Computed values

K3Nb2AsSe11 (Cc, no. 9) was studied in HSEsol, where its calculated direct band gap equals 2.00 eV.

Experiment gives SrCu2O2 (I41/amd) a band gap of 3.3 eV. Within B3LYP, SrCu2O2 (I41/amd, no. 141) is found to have a calculated direct band gap of 3.74 eV.

As measured, Cu3NbSe4 (P-43m) has a smallest direct gap of 2.45 eV (powder, optical absorption). sulvanite Cu3NbSe4 was studied in OFR2, where its calculated direct band gap equals 1.85 eV.

Experiment gives Ba5(BO3)3F (Pnma) an optical gap of 5.42 eV (orthorhombic, Sr5(BO3)3F type, single crystal, 80 K, optical absorption). Within HSE06 hybrid DFT, Ba5(BO3)3F (Pnma, no. 62) (r2SCAN-optimized structure) is found to have a calculated direct band gap of 5.68 eV.

As measured, CdGa2S4 (I-4) has a smallest direct gap of 3.25 eV (thiogallate, 300 K, forbidden transition, optical). defect chalcopyrite CdGa2S4 (I-4, no. 82) (r2SCAN-optimized structure) was studied in mTASK, where its calculated direct band gap equals 4.01 eV.

In experiments on ZrNiSn (F-43m), the smallest direct gap is 1.0 eV (half-Heusler, single crystal, optical reflectivity with Kramers-Kronig analysis). Within DD-r2SCANH with spin-orbit coupling, half-Heusler ZrNiSn (F-43m, no. 216) (r2SCAN-optimized structure) is found to have a calculated direct band gap of 1.22 eV.

As measured, Tl2SnS3 (C2/m) has a band gap of 1.44 eV (monoclinic). Within HSEsol, Tl2SnS3 (C2/m, no. 12) is found to have a calculated direct band gap of 1.43 eV.

Experiment gives Ag2MoO4 (Fd-3m) an optical gap of 3.38 eV (the highest of five samples, the lowest being 3.30 eV, at an unstated temperature, by diffuse reflectance, on a powder). β-Ag2MoO4 (r2SCAN-optimized structure) was studied in an optimally tuned hybrid with spin-orbit coupling, where its calculated direct band gap equals 4.82 eV.

As measured, In4Se3 (Pnnm) has a band gap of 0.65 eV (approximate). Within BLYP, In4Se3 (Pnnm) (remark: it relaxed far from the starting structure) is found to have a calculated direct band gap of 0.39 eV.

Experiment gives GaN (P63mc) a band gap of 3.4 eV (2H). wurtzite GaN (r2SCAN-optimized structure) was studied in an optimally tuned hybrid with spin-orbit coupling, where its calculated direct band gap equals 3.48 eV.

Experimentally, K3SmGa3B12S12I (P6322) has an optical gap of 2.35 eV (diffuse reflectance). Within HSE06+D3, K3SmGa3B12S12I (P6322, no. 182) (remark: 4f levels left out) is found to have a calculated direct band gap of 3.45 eV.

As measured, BP (F-43m) has a smallest direct gap of 4.25 eV (film, photo- and electroreflectance). Within HSE06 with spin-orbit coupling, zinc-blende BP (F-43m) (on the r2SCAN structure) is found to have a calculated direct band gap of 4.29 eV.